Computed values

PBEsol gives In5PAs3Sb [R3m] (remark: without LO-TO splitting) a highest phonon wavenumber at q = 0 (without LO–TO splitting) of 299 cm^-1.
PET-OMat-S (machine-learned potential) gives Ni3Pd [Pmmn] (remark: without LO-TO splitting) a highest phonon wavenumber at q = 0 (without LO–TO splitting) of 259 cm^-1.
PET-OMAD-S+D3(BJ) (machine-learned potential) gives BiSbSe2Te [R3m] (remark: without LO-TO splitting) a highest phonon wavenumber at q = 0 (without LO–TO splitting) of 183 cm^-1. In experiments on it, the highest zone-centre phonon is 186.6 cm⁻¹ (5 K, polarised Raman scattering).
MEAM (force field) predicts that MnCo3 [P4/mmm] (remark: without LO-TO splitting) has a highest phonon wavenumber at q = 0 (without LO–TO splitting) of 248 cm^-1.
MACE-MPA-0 (machine-learned potential) gives ordered LiTa0.5Nb0.5O3 [R-3] (remark: without LO-TO splitting) a highest phonon wavenumber at q = 0 (without LO–TO splitting) of 883 cm^-1.
PBEsol gives zinc germanium nitride [R3m] (remark: without LO-TO splitting) a highest phonon wavenumber at q = 0 (without LO–TO splitting) of 770 cm^-1. When ZnGeN2 (Pna21) is measured, the highest zone-centre phonon is 785.9 cm⁻¹ (single crystal, polarized micro-Raman).
PBEsol predicts that GeNiPdSi [Pmm2] (remark: without LO-TO splitting) has a highest phonon wavenumber at q = 0 (without LO–TO splitting) of 294 cm^-1.
PET-OMat-S (machine-learned potential) gives ScInN2 [R-3m] (remark: without LO-TO splitting) a highest phonon wavenumber at q = 0 (without LO–TO splitting) of 600 cm^-1.